Computed values

Task: estimate the G0W0 from r2SCAN result for orthorhombic Lu3TaO7 (C222_1).
Answer: G0W0-corrected r2SCAN minimum direct band gap 5.75 eV and E_g,dir − E_g (G0W0 on r2SCAN) 0.13 eV

Q: What does r²SCAN give for monoclinic Sr2LaNbO6 (Pc)?
A: The calculated energy gap is 4.0 eV.

Task: estimate the r2SCAN+rVV10 result for NbI2Br2 (Cm).
Answer: crystallographic density D_x 5.14 g/cm³ and cohesive energy 3.33 eV atom⁻¹

Task: estimate the r²SCAN result for Li3Lu3Sn2Ge (P-62m) (no spin).
Answer: G 45 GPa and modulus of elasticity 108 GPa

Task: estimate the r²SCAN result for tetragonal Hf3CuAu2In3 (P-4m2).
Answer: formation enthalpy -0.4 eV atom⁻¹

Task: estimate the r²SCAN result for rhombohedral Ag2UTcO6 (R-3).
Answer: magnetic moment per atom 0.0 μ_B/atom

Task: estimate the r²SCAN result for monoclinic BiAuO2 (C2/c).
Answer: volume per atom 19 A^3/atom

Task: estimate the r²SCAN result for WOCl3 (P-421m).
Answer: formation enthalpy -1.4 eV atom⁻¹
In the lab, WOCl3 (phase not stated) shows a formation enthalpy of -694.1 kJ/mol, or -1.439 eV/atom (single crystal).

Task: estimate the HSE06 result for monoclinic niobium(IV) chloride (C2/m).
Answer: calculated energy gap 2.0 eV

Task: estimate the r²SCAN result for Sc2ZnIn (Fm-3m) (remark: the magnetic order is undecided).
Answer: magnetic moment per atom 0.0 μ_B/atom

Task: estimate the PBE result for hexagonal RbScCl3 (P6_3/mmc).
Answer: formation enthalpy -2.0 eV atom⁻¹

Task: estimate the r²SCAN result for orthorhombic barium monoaluminate (P2_12_12_1).
Answer: calculated direct band gap 4.83 eV
When BaAl2O4 (P63) is measured, the optical gap is 6.5 eV (roughly, at 10 K, by ultraviolet excitation spectroscopy, on a powder).

Q: What does r²SCAN give for cubic antiperovskite Na3OCl?
A: The magnetic moment per atom is 0.0 μ_B/atom.

Task: estimate the HSE06 result for monoclinic Sr3CaSiI4 (C2/m).
Answer: calculated direct band gap 0.88 eV

Task: estimate the r2SCANh result for trigonal Ba3PbHf2O9 (P-3m1).
Answer: magnetic moment per atom 0.0 μ_B/atom

Q: What does r²SCAN give for monoclinic sodium orthotantalate (C2/c)?
A: The volume per atom is 12 A^3/atom.

Q: What does r²SCAN give for La4Pt2CdAs3 (P3m1)?
A: The crystallographic density D_x is 8.07 g/cm³, the E_compound − E_competing phases is 114 meV per atom, the cohesive energy is 5.03 eV atom⁻¹ and the DOS at E_F is 0.51 per eV per atom.

Task: estimate the r²SCAN result for β-zinc(II) oxalate.
Answer: electronic dielectric permittivity ε_el (r2SCAN meta-GGA) 3.00

Task: estimate the r²SCAN result for rhombohedral Zr2FeCo3 (R-3m).
Answer: volume per atom 14 A^3/atom

Task: estimate the r²SCAN result for cubic thallium magnesium trichloride (Pm-3m).
Answer: crystallographic density D_x 4.52 g/cm³, E_compound − E_competing phases 15 meV per atom and cohesive energy 3.32 eV atom⁻¹

Task: estimate the r²SCAN result for NaCuCdSe2 (P3m1).
Answer: crystallographic density D_x 5.21 g/cm³, E_compound − E_competing phases 25 meV per atom and cohesive energy 2.96 eV atom⁻¹

Q: What does r²SCAN give for orthorhombic CeCo2Ni2Al (Cmmm)?
A: The crystallographic density D_x is 7.94 g/cm³, the E_compound − E_competing phases is 83 meV per atom, the cohesive energy is 4.66 eV atom⁻¹ and the DOS at E_F is 0.72 per eV per atom.

Task: estimate the r2SCAN+U with independent particles and HSE06's gap, where absorption reaches 1 per μm result for LiMnF4 (P21/c) (gap: HSE06, wavelength: 589, thickness: 500) (remark: by direct transitions alone, 0.10 eV above the indirect gap).
Answer: threshold energy hν for an absorption coefficient of 1 per micron 3.84 eV

Q: What does PBE give for Tl10SeI8 (P1)?
A: The formation enthalpy is -0.6 eV atom⁻¹.